SrSi2 (I4/mmm) by r²SCAN => volume 29.2 Å³ per atom [experimental value: SrSi2 (P4332): volume 23.26 Å³/atom (diffraction)]
tetragonal iron gallium silicide (Fe₉Ga₂Si) (I4/mmm, no. 139) by PET-OMat-S (machine-learned potential) => volume 11.5 Å³ per atom
monoclinic TaSbO₅ (Pm, no. 6) by MACE-MPA-0 (machine-learned potential) (remark: doubtful) => volume 14.2 Å³ per atom
tetragonal barium calcium zirconium oxide (BaCaZr₂O₆) (I4̄2m, no. 121) by MACE-MPA-0 (machine-learned potential) => volume 14.5 Å³ per atom
Cs2Ge2Br3I3 (Pmmm), at 1.5 GPa by PET-OMat-S (machine-learned potential) => volume 37.1 Å³ per atom
trigonal MoSn₂S₂Se₄ (P3̄m1, no. 164), at 3 GPa by rev-vdW-DF2 => volume 21.5 Å³ per atom
α-MnS by GGA-PBE (remark: not the ground state) => volume 16.5 Å³ per atom [experimental value: volume 17.82 Å³/atom (diffraction)]
CoNiSi4 (C2/m), -3.6% uniaxial strain along [100] by PET-OMat-S (machine-learned potential) => volume 12.8 Å³ per atom
ilmenite-type ZnSnO₃, (101̄0) in-plane biaxial strain of +1% by GGA-PBEsol => volume 11.6 Å³ per atom
rock-salt CaSe (Fm-3m) by PET-OMat-S+D3(BJ) (machine-learned potential) => volume 25.3 Å³ per atom
Y3Sc4GaN8 (Pmmm), -1% uniaxial strain along [100] by GGA-PBEsol => volume 12.2 Å³ per atom
rhombohedral BiFeO3 (R3c) by MACE-MPA-0 (machine-learned potential) => volume 13.1 Å³ per atom [experimental value: volume 12.47 Å³/atom (295 K, diffraction)]
LiCaPbNbO6 (F-43m) by MACE-MPA-0 (machine-learned potential) => volume 14.1 Å³ per atom
cubic ordered In₀.₇₅Ga₀.₂₅P (P4̄3m, no. 215) by MACE-MPA-0+D3(BJ) (machine-learned potential) => volume 24.5 Å³ per atom
BiGaSe2Te (R3m) by rev-vdW-DF2 => volume 28.1 Å³ per atom
YV8Sb5 (Pmmn) by GGA-PBE => volume 18.7 Å³ per atom
low quartz (SiO₂), at 3 GPa by SevenNet-l3i5 (machine-learned potential) => volume 12.4 Å³ per atom [experimental value: SiO2 (P3121) at ambient pressure: volume 12.56 Å³/atom (diffraction)]
InGa2AlO6 (R3), +1% biaxial strain in the (0001) plane by GGA-PBE => volume 10.6 Å³ per atom
TiTa6 (R-3), +2.25% biaxial strain in the (0001) plane by EAM (force field) => volume 18.5 Å³ per atom
cubic cobalt nickel silicide (CoNi₃Si₈) (Pm3̄m, no. 221) by GFN1-xTB (tight binding) => volume 14.5 Å³ per atom
WCrAl10 (P312) by SevenNet-l3i5 (machine-learned potential) => volume 15.2 Å³ per atom
tetragonal As₂Te (P4/nmm, no. 129) by LDA => volume 24.3 Å³ per atom
orthorhombic HFeS₂ (Cmcm, no. 63), at 12 GPa by CHGNet 0.3.0 (machine-learned potential) (remark: doubtful: it relaxed to a cell whose proportions differ from the given one's by over 8%) => volume 11.9 Å³ per atom
TaNbC2 (P-3m1) by GGA-PBEsol => volume 11.6 Å³ per atom
tetragonal lead zirconium titanium oxide (Pb₂ZrTiO₆) (P4mm, no. 99) by BLYP (remark: doubtful: it relaxed to a cell whose proportions differ from the given one's by over 8%) => volume 15.6 Å³ per atom
zinc-blende CdSe (F4̄3m, no. 216), +0.5% [110] uniaxial strain by MACE-MPA-0 (machine-learned potential) => volume 30.3 Å³ per atom [experimental value: unstrained CdSe (P63mc): volume 28.05 Å³/atom (diffraction)]
trigonal Bi₂S₂Se (P3̄m1, no. 164) by PBE+D3(BJ) => volume 33.2 Å³ per atom
BaAlGaO3F2 (P-62c) by GGA-PBEsol => volume 13.0 Å³ per atom
PtNi3Si4 (Pm), +1% biaxial strain in the (001) plane by GGA-PBE => volume 13.2 Å³ per atom
rhombohedral bismuth sulfide (Bi₂S₃) (R3̄m, no. 166) by PBEsol+D3(BJ) => volume 24.2 Å³ per atom [experimental value: Bi2S3 (Pnma): volume 25.11 Å³/atom (diffraction)]
orthorhombic titanium molybdenum silicide (TiMoSi₄) (Amm2, no. 38) by PET-MAD-S 1.6 (machine-learned potential) => volume 13.8 Å³ per atom
monoclinic cadmium mercury zinc sulfide (CdHgZn₂S₄) (Cm, no. 8), at 3 GPa by r²SCAN => volume 21.6 Å³ per atom